When orthorhombic CoNiGeSi [Pmm2, orthorhombic] is calculated with r2SCAN, the lattice parameter along the a axis is 2.964 Å, the lattice parameter b is 3.360 Å, the c-axis length is 4.764 Å, the D_calc is 7.643 g/cm3, the mean nearest-neighbor separation is 2.347 Å and the separation of the closest pair of atoms is 2.325 Å.
We ran PBE on a substitutional phosphorus impurity at the oxygen site in tetragonal BaTi2As2O [P4/mmm, tetragonal] (1/4 substitution) and found that its lattice parameter along the a axis is 4.211 Å, its c-axis length is 7.148 Å, its mean dopant-site bond length (CN = 4) is 2.288 Å and its ΔV/V (per-atom volumes) is 3.976 %.
We ran RPBE on a neutral silicon-on-germanium antisite in rhombohedral Si4GeSn3 [R3m, rhombohedral] (32 atoms/cell) and found that its average DOS within approximately ±0.4 eV of the Fermi level is 0.135 states/eV per atom.
We ran PBE+D3(BJ) on the (100) surface of MgZn2O3 [C2/m] (8.9 Å film) (remark: doubtful: it includes the strain energy of another functional's geometry) and found that its surface formation energy is 2.15 J m⁻².
When monoclinic Sb4Se3Te3 [C2/m, monoclinic] is calculated with PBE+D3(BJ), the lattice parameter along the a axis is 19.51 Å, the lattice parameter b is 4.150 Å, the c-axis length is 7.191 Å and the lattice angle β of the conventional cell is 96.68 °.
In the lab, InSe (P-6m2) shows an optical gap of 1.9 eV (film, 2 layers, 300 K, photoluminescence). When a 2D slab of epsilon-indium(II) selenide (2-layer stack) is calculated with PBE+D3(BJ), the theoretical electronic band gap is 1.03 eV.
We ran PBE0@PBE on a 2D slab of Sn5GeSi6P12 (remark: doubtful) and found that its electron affinity (EA) is 3.58 eV.
We ran r2SCAN on a substitutional gallium impurity at the indium site in hexagonal TaInSe2 [P-6m2, hexagonal] (11.1% Ga-doped) and found that its average DOS within approximately ±0.4 eV of the Fermi level is 0.419 states/eV per atom.